Computed values

Task: estimate the HSE06+D3(BJ) result for zirconium triselenide (ZrSe$_3$) (space group Cmcm, no. 63).
Answer: calculated minimum direct band gap 1.293 eV

Experimentally, SiO2 (P42/mnm) has an optical gap of 8.75 eV (single crystal, 290 K, optical absorption threshold).
Task: estimate the DFT-HSE06 result for silica (SiO$_2$) (space group Cc, no. 9).
Answer: calculated minimum direct band gap 7.421 eV

Q: What does HSEsol give for Ca$_2$ScBiO$_6$ (space group Fm$\bar{3}$m, no. 225)?
A: The calculated minimum direct band gap is 4.312 eV.

Task: estimate the DFT-HSE06 result for SrCu$_6$F$_8$ (space group R$\bar{3}$, no. 148).
Answer: calculated minimum direct band gap 1.964 eV

Task: estimate the mBEEF result for MgPb2Sn2Se5 (space group R3m).
Answer: calculated minimum direct band gap 0.405 eV

Q: What does TM give for Mg$_3$MoO$_6$ (space group C2/m, no. 12)?
A: The calculated minimum direct band gap is 1.877 eV.

Task: estimate the DFT-PBEsol result for Cd2PbS3 (space group P-3m1) (on the lattice of Mg2PbS3).
Answer: calculated minimum direct band gap 1.248 eV

Task: estimate the rVV10 result for CaZnSiGeN$_4$ (space group I$\bar{4}$, no. 82).
Answer: calculated minimum direct band gap 2.489 eV

Task: estimate the rSCAN result for SnPb4S2Te3 (space group I4mm).
Answer: calculated minimum direct band gap 0.247 eV

Q: What does N12 give for C$_4$H$_3$N$_3$ (space group Pc, no. 7) (uniaxial [001] strain of +1.5%)?
A: The calculated minimum direct band gap is 4.457 eV.

Q: What does RS-DDH+SOC give for C$_{10}$H$_{10}$Br$_4$N$_2$Pt (space group C2/m, no. 12) (+3% [001]/[010] shear strain)?
A: The calculated minimum direct band gap is 2.372 eV.

Task: estimate the DFT-HSE06 result for Pb$_3$Hg$_2$S$_3$Te$_2$ (space group I$\bar{4}$m2, no. 119) (lattice fixed to that of Cd$_3$Hg$_2$S$_3$Te$_2$).
Answer: calculated minimum direct band gap 1.131 eV